Calculated properties

formula  symmetry  system  functional  remark  result  measured
WSeTe  -  sheet, +1% uniaxial strain in its plane, at right angles to a shortest lattice vector  DFT (PBEsol)  -  ionization energy 4.88 eV  -
Mn2SeTe  P2/m  -  hybrid DFT (HSE06)  -  calculated band gap 1.21 eV  Mn2SeTe (alloy, P63mc): band gap = 2.7 eV (film, UV-visible optical transmission)
Re4KRbAs4  C2/m  (010)-plane biaxial strain: +1.5%  DFT (LDA)  -  longest distance from Re to its first shell of neighbours 2.823 Å  -
WSTe  P63mc  -  r2SCAN+D3(BJ)  -  volume 21.2 Å³/atom  -
Ni2PtPdCo2  P3m1  +0.8% [0001] uniaxial strain  r2SCAN+rVV10  -  net moment 1.00 μB/atom  -
WMo3N4  P-6m2  +2.4% shear strain between [11-20] and [1-100]  DFT (PBEsol)  -  density of states within about 0.2 eV of the Fermi level 0.360 states/eV per atom; energy relative to the unstrained cell 3.886 meV/atom; shear stress 5.258 GPa  -
Mo5RuN6  P-3m1  -  DFT (r2SCAN)  -  density of states within about 0.4 eV of the Fermi level 0.569 states/eV per atom  -
ZnMg2O3  I4/mmm  (001)-plane biaxial strain: +1.6%  DFT (PBEsol)  without LO-TO splitting  top optical phonon 563 cm-1  -